First-principles data

When HNb (space group Cccm, #66) is calculated with r2SCAN, the volume is 10.4 Å³ per atom. When rutile GeO2 (space group P42/mnm) is calculated with r2SCAN, the volume is 9.3 Å³ per atom. In the lab, GeO2 (P42/mnm) shows a volume of 9.26 Å³/atom (diffraction). When AlC3Nb4 MAX phase is calculated with r2SCAN, the volume is 13.0 Å³ per atom. We ran r2SCAN on pentlandite-type Co8RuS8 and found that its volume is 13.9 Å³ per atom. We ran r²SCAN+rVV10 on a random alloy of HgSe0.738Te0.262 (space group P3221) and found that its volume is 27.5 Å³ per atom. We ran r2SCAN on a random mixed crystal of Zr5Ge1.5Pt1.5 (space group P6_3/mcm, #193) and found that its volume is 20.0 Å³ per atom. We ran r²SCAN+rVV10 on ordered HfSe1.5S0.5 (space group P-3m1, #164) and found that its volume is 24.6 Å³ per atom. We ran r2SCAN on a random alloy of Sr4Hf1.429Ti1.571O10 (space group I4/mmm) and found that its volume is 13.5 Å³ per atom. We ran r2SCAN on CaNi2As2 (space group I4/mmm) and found that its volume is 16.3 Å³ per atom. When a random mixed crystal of La3Ir0.5Nb0.5O7 (space group Cmcm, #63) is calculated with r2SCAN, the volume is 14.8 Å³ per atom. When a random mixed crystal of Mg0.125Ni0.875TiO3 (space group R-3, #148) is calculated with r²SCAN+U, the volume is 10.1 Å³ per atom. When O8V3Zn (space group P1, #1) is calculated with r2SCAN, the volume is 11.5 Å³ per atom. As measured, O8V3Zn (Iba2) has a volume of 12.44 Å³/atom (diffraction). When a random alloy of CaAu0.5Zn1.5 (space group Imma) is calculated with r2SCAN, the volume is 21.0 Å³ per atom. When CCsLiN2 (space group P2/c, #13) is calculated with r2SCAN, the volume is 16.1 Å³ per atom. When O3SrTi (space group P4mm, #99) is calculated with r2SCAN, the volume is 11.9 Å³ per atom. As measured, O3SrTi (Pm-3m) has a volume of 11.91 Å³/atom (diffraction). We ran r2SCAN on a random mixed crystal of Cu2Zn0.75Fe0.25GeSe4 (space group I-42m, #121) and found that its volume is 21.7 Å³ per atom.